First-principles data

According to r2SCAN meta-GGA, the (010) face of orthorhombic Hf3GaN (Cmcm) has a surface energy of 2.23 J/m2. At the r2SCAN meta-GGA level, orthorhombic NbCoGe (Pnma) shows a density of 8.89 g/cm³, a cohesive energy of 5.41 eV/atom and a states at Fermi level of 0.33 per eV per atom. According to r²SCAN, against HSE06's band edges, F incorporated on the O sublattice in rhombohedral LuAl(BO3)2 (R-3) has a defect's donor level, below the conduction-band bottom of 1.85 eV, a defect's acceptor level, above the valence-band top of 5.92 eV and a depth of F's deepest level of 1.85 eV. According to r²SCAN+rVV10, trigonal Ba3ZnRuIrO9 (P-3m1) has an elongation of the equilibrium shape of 1.07, a flatness of the equilibrium shape of 1, a share of the equilibrium shape on its main form of face of 23 %, a mean surface energy of the equilibrium shape of 1.17 J/m², a formation energy of a 5 nm particle of -1.974 eV per atom and a sphericity of the equilibrium shape of 0.95. According to r2SCAN meta-GGA, monoclinic Sr2Hf2Ta4N9 (C2/m) has a density of 10.31 g/cm³, an energy above competing phases of 97 meV/atom, a cohesive energy of 6.78 eV/atom and a states at Fermi level of 0.24 per eV per atom. At the r2SCAN meta-GGA level, the (001) face of monoclinic Mg2Ta2Mo3Si2N10 (C2/m) shows a work function of 3.71 eV. At the r2SCAN meta-GGA level, trigonal ThHf2N3 (P-3m1) shows a volume of 13.2 Å³/atom. According to r2SCAN meta-GGA, trigonal Hf9Al8B12 (P-3m1) has a density of 8.66 g/cm³, an energy above competing phases of 128 meV/atom, a cohesive energy of 6.24 eV/atom and a states at Fermi level of 0.20 per eV per atom. At the HSE06 hybrid DFT level, monoclinic LaAg3O6 (P21/m) shows a computed least direct gap of 2.56 eV. According to HSEsol, Mg4Al6O12Te (I-43m) has a volume of 14.1 Å³/atom. At the r2SCAN meta-GGA level, orthorhombic SrNbO3 shows a formation energy of -3.10 eV/atom. According to a hydrogen-like model (on r²SCAN's band mass), In incorporated on the Hg sublattice in monoclinic Ag2Hg2SiS5 (C2) (remark: a hydrogen-like estimate) has a defect's donor level by DD-RSH-CAM, below the conduction-band bottom of 0.01 eV and a defect's deepest level by DD-RSH-CAM, from the nearer band edge of 0.01 eV. At the r2SCAN meta-GGA level, triclinic Ca2CrN3 (P-1) shows a volume of 13.6 Å³/atom. Measurements on it find a volume of 13.78 Å³/atom (173 K, diffraction). According to r2SCAN meta-GGA, hexagonal La3VO7 (P63) has a formation energy of -3.45 eV/atom. At the r2SCAN meta-GGA level, SiO2 (I4/m) shows a magnetic moment of 0.00 μB/atom. At the r2SCAN meta-GGA level, orthorhombic ScSbS3 (Pnma) shows a density of 3.69 g/cm³, an energy above competing phases of 0 meV/atom and a cohesive energy of 4.32 eV/atom. At the HSE06 hybrid DFT level, Cu2SiSe3 (Cc) shows a computed least direct gap of 1.01 eV and a computed band gap with spin-orbit coupling of 0.98 eV. According to r2SCAN meta-GGA, tetragonal Co3Ru3In2Al4 (P4/mmm) has a magnetic moment of 0.00 μB/atom. At the r²SCAN+rVV10 level, orthorhombic CsCuHfTe3 (Cmcm) shows a bulk modulus of 31 GPa. According to r2SCAN meta-GGA, trigonal Hf5Sn2B8 (P-3m1) has a formation energy of -0.86 eV/atom. According to r2SCAN meta-GGA, the (001) face of tetragonal Ta2NbHg (P4/nmm) has a surface energy of 0.75 J/m2. At the r2SCAN meta-GGA level, monoclinic PtRhO4 (P2/m) shows a formation energy of -0.78 eV/atom. At the r²SCAN+rVV10 level, Cu2Cd2Zn5GeS10 (C2) shows a formation energy of -0.76 eV/atom. According to HSE06 hybrid DFT, Ca2AgTaO6 (P21/m) has a computed band gap of 1.67 eV.